Formula, Space group, lab value, Functional, Result
BAl2As2Sb, "Cm, monoclinic", -, MACE-MPA-0+D3(BJ) (machine-learned potential), cell volume per atom 20.9 Å³/atom
HfSi2Ge3, "Cm, monoclinic", -, PBEsol, D_calc 6.273 g/cc; avg. NN distance r_NN 2.442 Å; a-axis length 17.91 Å; cell length b 3.804 Å; cell parameter along the c axis 7.634 Å; β (conventional cell) 112.9 °
ordered In0.5Ga0.5Sb, "P3m1, trigonal", -, PET-MAD-S 1.6+D3(BJ) (machine-learned potential), G_H 24.66 GPa; modulus of elasticity (Hill average) 62.81 GPa; c11 80.94 GPa; c12 31.50 GPa; c13 23.11 GPa; c33 98.74 GPa
CuSn, "R-3m, rhombohedral", CuSn (P63/mmc): volume = 19.33 Å³/atom (diffraction), PBE+SOC, cell volume per atom 19.4 Å³/atom